DFT results

ordered Cd$_{0.2}$Zn$_{0.8}$Te [P3m1], +2% biaxial strain in the (0001) plane, other dimensions held
functional: SG4
computed minimum direct energy gap: 0.764 eV

rutile-type CaCl$_{2}$
functional: B3PW91
computed minimum direct energy gap: 7.261 eV
lab value: CaCl2 (Pnnm): band gap = 10.5 eV (single crystal, XPS and quantum yield)

scandium indium aluminum nitride Sc$_{2}$InAl$_{3}$N$_{6}$ [P3m1]
functional: DFT (LDA)
computed minimum direct energy gap: 1.850 eV

alpha-N [Pa-3], at 1 GPa
functional: r2SCAN+D3(BJ)
computed minimum direct energy gap: 7.778 eV
lab value: N2 (Pa-3): optical gap = 8.5 eV (film, 6 K, VUV absorption)

indium gallium zinc oxide InGaZnO$_{4}$ [R3m], -1% biaxial strain in the (0001) plane
functional: DFT (r2SCAN)
computed minimum direct energy gap: 1.724 eV
lab value: unstrained InGaZnO4 (R-3m): band gap = 3.5 eV (single crystal)

rubidium potassium gold arsenide RbKAuAs [P2$_{1}$/m], -2.25% biaxial strain in the (010) plane
functional: MS2
computed minimum direct energy gap: 1.109 eV

gallium rhodium fluoride GaRhF$_{6}$ [R-3]
functional: hybrid DFT (HSE06)
computed minimum direct energy gap: 3.958 eV
hole effective mass m$_{h}$* harmonically averaged over directions: 4.403 m_0
shear modulus (VRH average): 42.15 GPa
aggregate Young's modulus Y (VRH): 95.62 GPa
elastic stiffness constant C$_{11}$: 87.18 GPa
elastic stiffness constant C$_{12}$: -9.01 GPa

rhombohedral S$_{2}$W, -0.5% uniaxial strain along [11-20]
functional: DFT (LDA)
computed minimum direct energy gap: 1.844 eV
lab value: unstrained S2W (3R, R3m): smallest direct gap = 2.06 eV (77 K, A exciton transition energy, exciton binding not added)

gallium aluminum phosphide GaAl$_{5}$P$_{6}$ [P-4m2], at 4 GPa
functional: r2SCAN-L
computed minimum direct energy gap: 1.772 eV

AsI$_{3}$Zn$_{3}$ [Pm]
functional: hybrid DFT (HSE06)
computed minimum direct energy gap: 2.466 eV

ordered Cs$_{2}$NaP$_{0.5}$As$_{0.5}$ [P-6m2]
functional: r2SCANh
computed minimum direct energy gap: 1.138 eV

GeO$_{4}$Zr [Cmmm], +3% biaxial strain in the (001) plane, other dimensions held
functional: DD-PBE0
computed minimum direct energy gap: 3.285 eV

strontium magnesium oxide SrMgO$_{4}$ [C2]
functional: DD-RSH-CAM
computed minimum direct energy gap: 7.898 eV

lithium copper gallium selenide LiCuGa$_{2}$Se$_{4}$ [I-42m], on the lattice of LiCuAl2Se4
functional: hybrid DFT (HSE06)
computed minimum direct energy gap: 1.652 eV

Bi2H2ClI3 [P3m1]
functional: LDA (VWN)
computed minimum direct energy gap: 0.832 eV

In3AlAs4 [P3m1], +1.5% biaxial strain in the (0001) plane, other dimensions held
functional: DD-RSH-CAM
computed minimum direct energy gap: 0.694 eV

LiIBr2 [P63/mmc], +2% uniaxial strain along [1-100]
functional: DFT (r2SCAN)
computed minimum direct energy gap: 1.003 eV

ordered PbS$_{0.25}$Se$_{0.5}$Te$_{0.25}$ [P4/mmm]
functional: hybrid DFT (HSE06)
computed minimum direct energy gap: 0.560 eV

ordered TlCd$_{0.5}$Zn$_{0.5}$F$_{3}$ [P4/mmm], +2.4% biaxial strain in the (001) plane
functional: DFT (LDA)
computed minimum direct energy gap: 3.551 eV

ordered Ta$_{0.5}$Nb$_{0.5}$OBr$_{2}$I [Cm], -0.8% uniaxial strain along [001]
functional: HSEsol
computed minimum direct energy gap: 1.792 eV

ordered Sc$_{0.5}$In$_{0.5}$N [C2/m]
functional: hybrid DFT (HSE06)
computed minimum direct energy gap: 2.567 eV

ordered Cd$_{0.5}$Mg$_{0.5}$S$_{0.25}$Te$_{0.5}$Se$_{0.25}$ [Amm2]
functional: DFT (LDA)
computed minimum direct energy gap: 0.910 eV

strontium tantalum oxide Sr$_{2}$Ta$_{2}$O$_{7}$ [C2/m], on the lattice of Ca2Ta2O7
functional: mBJ
computed minimum direct energy gap: 5.902 eV
lab value: unstrained Sr2Ta2O7 (Cmcm): band gap = 4.6 eV

Mg4Se3Te [Cm], +1% uniaxial strain along [010]
functional: r2SCANh+SOC
computed minimum direct energy gap: 3.068 eV